Calculations on LaLi3Al2 in P6/mmm (-0.5% uniaxial strain along [11-20]) with DFT (r2SCAN) yield a lattice constant a of 5.796 Å, a lattice constant c of 4.721 Å, a density of 2.668 g/cm³, a mean distance to the nearest neighbour of 2.886 Å, a shortest distance from Al to its first shell of neighbours of 2.822 Å and a longest distance from Al to its first shell of neighbours of 3.705 Å. Calculations on HfZrMo4O16 in C2 (+1% biaxial strain in the (001) plane, other dimensions held) with DFT (PBEsol) yield an electron effective mass of 1.61 m_e. Calculations on Cd₃Mg₂S₃Se₂ in Imm2 (+0.5% [001] uniaxial strain) with DFT (r2SCAN) yield a volume of 26 Å³/atom. With PET-OMat-S (machine-learned potential), we obtain for LaCoC2 in P41 a formation energy of -0.3 eV/atom. With DFT (PBEsol), we obtain for Bi₂La₄Sb₂YZr₃ in C2 a formation energy of -0.7 eV/atom. With DFT (r2SCAN), we obtain for PtN2 in Pa-3 (+1.5% uniaxial strain along [001]) an energy relative to the unstrained cell of 4.641 meV/atom and a uniaxial stress, positive in tension of 10.39 GPa. Calculations on CdZn3S3Te in R3m with DFT (LDA) yield a bulk modulus of 67 GPa. Calculations on BaCo₂Si in Pmmn with DFT (LDA) yield a density of states within about 0.2 eV of the Fermi level of 1.217 states/eV per atom, a spin polarisation near the Fermi level of -47.45 % and a largest spin moment on one atom of 0.989 μB. With r²SCAN+D4, we obtain for C6H4ClNO in P21 (at 0.5 GPa) a volume of 11 Å³/atom. With PET-OMat-S (machine-learned potential), we obtain for ordered Cd₀.₂₅Zn₀.₇₅Te in I4̄2m a shear modulus (Hill average) of 18.73 GPa, a Young's modulus (Hill average) of 48.70 GPa, an elastic constant C11 of 56.47 GPa, an elastic constant C12 of 32.84 GPa, an elastic constant C13 of 32.87 GPa and an elastic constant C33 of 55.77 GPa. Calculations on Co3PdPt2 in Amm2 with PBEsol+DMFT yield a largest lasting moment of a d shell in the paramagnet of 1.512 μB, a largest instantaneous moment of a d shell of 1.876 μB and a mass enhancement of the quasiparticles of 3.016. With DFT (PBEsol), we obtain for Cr3Zn3O8 in R-3m a density of states within about 0.4 eV of the Fermi level of 0.478 states/eV per atom, a spin polarisation near the Fermi level of 100 % and a largest spin moment on one atom of 2.552 μB. With PET-OMAD-S (machine-learned potential), we obtain for NbTa₆W₅ in Immm ((001)-plane biaxial strain: -1%) a volume of 17 Å³/atom. Calculations on CSe₂ in Pbcn (under 2 GPa) with r²SCAN+D3(BJ) yield a volume of 25 Å³/atom. Calculations on Cl₆InSc in C2 with DFT (LDA) yield a calculated smallest direct gap of 3.262 eV. With DFT (PBEsol), we obtain for Cs₂F₆Tc in P3̄m1 a volume of 18 Å³/atom. When Cs2F6Tc (P-3m1) is measured, the volume is 18.66 Å³/atom (200 K, diffraction). Calculations on Cu₂Ru₃Ti₂W in P4mm with hybrid DFT (HSE06) yield an elastic constant C33 of 353.5 GPa, an elastic constant C44 of 111.5 GPa, a Poisson's ratio (Hill average) of 0.284, a longitudinal speed of sound in a polycrystal of 5.824 km/s, a transverse speed of sound in a polycrystal of 3.199 km/s and an elastic Debye temperature of 441.5 K. With hybrid DFT (HSE06), we obtain for Ag₂Ga₂S₅Zn in Cm ((001)-plane biaxial strain: -1%) a calculated smallest direct gap of 1.732 eV. With MACE-MPA-0+D3(BJ) (machine-learned potential), we obtain for LiLaTe2 in R-3m a volume of 30 Å³/atom. Calculations on Ge₃Mo₄Ti in I4/mmm (at the lattice parameters of TiRu₄Ge₃) with hybrid DFT (HSE06) yield a calculated band gap of 0.0 eV. With GFN1-xTB (tight binding), we obtain for GeSi₅ in P2/c ((001) in-plane biaxial strain of +3%, no out-of-plane cell relaxation) a hole mass (harmonic mean over directions) of 0.310 m_e, an energy relative to the unstrained cell of 20.30 meV/atom and a mean in-plane stress, positive in tension of 4.357 GPa. With MGGAC, we obtain for BrCaHO in P6₃mc a hole mass (harmonic mean over directions) of 1.148 m_e. Calculations on BaLiSeF in P4/nmm with SevenNet-0 (machine-learned potential) yield a bulk modulus of 42 GPa. With DFT (PBEsol), we obtain for Pt₂Si₃ in P6₃/mmc a density of states within about 0.2 eV of the Fermi level of 0.292 states/eV per atom. With hybrid DFT (HSE06), we obtain for Co₂CrGaO₆ in R3 ((0001)-plane biaxial strain: +1.6%) a magnetic moment of 0.3 μB/atom. With DFT (PBEsol), we obtain for CsAlS2 in C2/c (on the lattice of CsAlSe2) (remark: doubtful) a hole mass (harmonic mean over directions) of 2.629 m_e. With MACE-MPA-0 (machine-learned potential), we obtain for Cu4Se3 in I41/amd a lowest optical phonon at the zone centre (negative if imaginary) of -50.30 cm⁻¹. With MS0, we obtain for Hf₅Te₄ in I4/m ((001)-plane biaxial strain: +1%) a density of states within about 0.2 eV of the Fermi level of 0.516 states/eV per atom. With DFT (PBEsol), we obtain for RbKAgP in P21/m an electron effective mass of 0.33 m_e. With DFT (PBEsol), we obtain for Bi₂S₂Te in Immm a lowest optical phonon at the zone centre (negative if imaginary) of -29.55 cm⁻¹. With EAM (force field), we obtain for Co₃Pt₅Ti in Imm2 a volume of 14 Å³/atom. With DFT (r2SCAN), we obtain for As₄Ga₅InP₂ in Pm ((001)-plane biaxial strain: -1.2%) an electron effective mass of 0.07 m_e.